{"compound": "ordered MgGe0.5Si0.5N2", "space_group": "#82", "method": "DFT (PBEsol)", "bulk modulus [GPa]": 167}
{"compound": "ordered InAs0.4Sb0.6", "space_group": "#160", "method": "DFT (PBEsol)", "elastic Debye temperature [K]": 205.7}
{"compound": "Na4Au2PSb", "space_group": "Amm2", "method": "DFT (LDA)", "calculated smallest direct gap [eV]": 0.194}
{"compound": "Ga5Al3N7As", "space_group": "#156", "method": "DFT (r2SCAN)", "density of states within about 0.4 eV of the Fermi level [states/eV per atom]": 0.111}
{"compound": "Nb4V2CN5", "space_group": "#156", "method": "mBEEF", "remark": "doubtful: it includes the strain energy of another functional's geometry", "formation energy [eV per atom]": -1.00}
{"compound": "TaWS4", "space_group": "P-6m2", "method": "r²SCAN+SOC", "calculated band gap [eV]": 0.00}
{"compound": "Ga2SiTe", "space_group": "I-42d", "system": "-1% uniaxial strain along [001]", "method": "DFT (r2SCAN)", "lattice constant a [Å]": 5.926, "lattice constant c [Å]": 11.71, "density [g/cm³]": 4.767, "mean distance to the nearest neighbour [Å]": 2.482, "shortest distance from Ga to its first shell of neighbours [Å]": 2.397, "longest distance from Ga to its first shell of neighbours [Å]": 2.397}
{"compound": "NbAu2", "space_group": "#63", "method": "MACE-MPA-0 (machine-learned potential)", "formation energy [eV per atom]": -0.08}
{"compound": "MgAg2Se4", "space_group": "#88", "method": "DFT (PBEsol)", "formation energy [eV per atom]": -0.27}
{"compound": "ordered In0.4Ga0.6N", "space_group": "#44", "method": "hybrid DFT (HSE06)", "calculated band gap [eV]": 1.56, "experiment": "In0.4Ga0.6N (alloy, P63mc): band gap = 2.05 eV (film, optical transmission)"}
{"compound": "ordered Mg0.25Zn0.75O", "space_group": "#121", "system": "under uniaxial strain of +0.5% in the [100] direction", "method": "DFT (r2SCAN)", "volume [Å³ per atom]": 11.8}
{"compound": "ZnHfN2", "space_group": "#156", "method": "DFT (PBEsol)", "volume [Å³ per atom]": 11.9}
{"compound": "Pb3GeSi10", "space_group": "#160", "system": "fixed Sn3GeSi10 cell", "method": "DFT (r2SCAN)", "mean distance to the nearest neighbour [Å]": 2.386, "mean distance from the Pb site to its 4 nearest neighbours [Å]": 2.613}
{"compound": "W2Nb3C5", "space_group": "#187", "system": "fixed W2Mo3C5 cell", "method": "DFT (r2SCAN)", "density of states within about 0.2 eV of the Fermi level [states/eV per atom]": 0.459}
{"compound": "Ba2MgCd3Ge4", "space_group": "C222", "system": "-0.5% biaxial strain in the (001) plane", "method": "DFT (r2SCAN)", "remark": "without LO-TO splitting", "highest zone-center phonon [cm⁻¹]": 243}
{"compound": "SrCa2Al2As4", "space_group": "#12", "method": "DFT (r2SCAN)", "remark": "without LO-TO splitting", "highest zone-center phonon [cm⁻¹]": 378}
{"compound": "Ba5Ta4O15", "space_group": "#164", "system": "under uniaxial strain of -0.8% in the [1-100] direction", "method": "DFT (PBEsol)", "energy relative to the unstrained cell [meV/atom]": 0.583, "uniaxial stress, positive in tension [GPa]": -1.660}
{"compound": "ordered Sr0.75Ca0.25S", "space_group": "#221", "method": "DFT (r2SCAN)", "formation energy [eV per atom]": -2.46}
{"compound": "TlGaCl5F", "space_group": "#1", "method": "DFT (r2SCAN)", "remark": "doubtful", "hole mass (harmonic mean over directions) [m_e]": 2.234}
{"compound": "KLiPdCl6", "space_group": "P312", "method": "DFT (PBEsol)", "remark": "without LO-TO splitting", "highest zone-center phonon [cm⁻¹]": 350}
{"compound": "NbTiGe", "space_group": "I4/mmm", "method": "HISS", "volume [Å³ per atom]": 16.1}
{"compound": "Li2YBiTe4", "space_group": "#10", "method": "DFT (r2SCAN)", "formation energy [eV per atom]": -1.07}
{"compound": "NICl", "space_group": "#2", "method": "rVV10", "volume [Å³ per atom]": 30.4}
{"compound": "Rb2CdF2Cl2", "space_group": "#139", "system": "external pressure of 6 GPa", "method": "PET-MAD-S 1.6+D3(BJ) (machine-learned potential)", "lowest optical phonon at the zone centre (negative if imaginary) [cm⁻¹]": 63.61}
{"compound": "Al4BAs3P2", "space_group": "#160", "method": "hybrid DFT (HSE06)", "remark": "doubtful: it includes the strain energy of another functional's geometry", "formation energy [eV per atom]": -0.44}
{"compound": "BaHOI", "space_group": "#186", "method": "DFT (PBEsol)", "lowest optical phonon at the zone centre (negative if imaginary) [cm⁻¹]": 14.37, "mean electronic relative permittivity": 3.536, "long-wavelength refractive index (mean over directions)": 1.880, "birefringence (extraordinary less ordinary index)": 0.021}
{"compound": "CuReO4", "space_group": "#82", "method": "DFT (PBEsol)", "volume [Å³ per atom]": 25.2}
{"compound": "ordered Sn0.75Ge0.25O2", "space_group": "#65", "method": "HISS+SOC", "volume [Å³ per atom]": 11.1}
{"compound": "Cs2MgI3Cl", "space_group": "#71", "method": "DFT (r2SCAN)", "mean electronic relative permittivity": 3.081, "long-wavelength refractive index (mean over directions)": 1.755}
{"compound": "PtMnS4", "space_group": "#10", "method": "rVV10", "remark": "not the ground state; without LO-TO splitting", "highest zone-center phonon [cm⁻¹]": 321}
{"compound": "Au3Ag2", "space_group": "#139", "method": "DFT (r2SCAN)", "lattice constant a [Å]": 2.880, "lattice constant c [Å]": 20.97, "density [g/cm³]": 15.40, "mean distance to the nearest neighbour [Å]": 2.880}
{"compound": "Nb3Cu", "space_group": "#223", "method": "DFT (PBEsol)", "density of states within about 0.2 eV of the Fermi level [states/eV per atom]": 1.369, "shear modulus (Hill average) [GPa]": 71.82, "Young's modulus (Hill average) [GPa]": 190.6, "elastic constant C11 [GPa]": 332.3, "elastic constant C12 [GPa]": 109.1, "elastic constant C44 [GPa]": 53.06}